Calculations on sphalerite (ZnS) (+1% biaxial strain in the (111) plane) with PET-OMAD-S+D3(BJ) (machine-learned potential) yield a total energy per atom referenced to zero strain of 1.888 meV per atom and a mean in-plane stress (negative in compression) of 1.583 GPa.

With HSE, we obtain for monoclinic TaNb2AsO10 (Pm) a calculated direct gap E_g,dir of 3.908 eV.

Calculations on CaZnO2 (Cmmm) with MACE-MPA-0 (machine-learned potential) yield a G_VRH of 15.31 GPa, a Hill Young's modulus E_H of 43.28 GPa, a ν_VRH of 0.413, a longitudinal sound velocity v_l (polycrystalline) of 5.339 km s⁻¹, a transverse elastic wave velocity in the polycrystal of 2.052 km s⁻¹ and a θ_D from elastic constants of 276.8 K.

Calculations on tetragonal CsPbBr2Cl (P4/mmm) (-1% biaxial strain in the (110) plane) with GW (G₀W₀@PBE) yield a calculated band-gap energy of 2.2 eV. In the lab, unstrained CsPbBr2Cl (alloy, Pnma) shows a band gap of 2.59 eV.

With GGA-PBE, we obtain for orthorhombic TaOS (Cmmm) a bulk modulus of 170 GPa.

With CHGNet 0.3.0+D3(BJ) (machine-learned potential), we obtain for rhombohedral Pb2ZrSnO6 (R3m) (-1.5% uniaxial strain along [0001]) a total energy per atom referenced to zero strain of 1.011 meV per atom and a longitudinal stress in uniaxial tension (+) or compression (−) of -1.556 GPa.

Calculations on orthorhombic ordered BaZr0.5Ti0.5O3 (Amm2) (+1.12% shear strain between [010] and [100]) with PBE+U yield a calculated direct gap E_g,dir of 3.254 eV.

Calculations on monoclinic AlB3N3P (Cm) with DFT-LDA yield a shortest center-to-vertex distance in the N coordination polyhedron of 1.480 Å and a longest N bond length in the first coordination shell of 1.618 Å.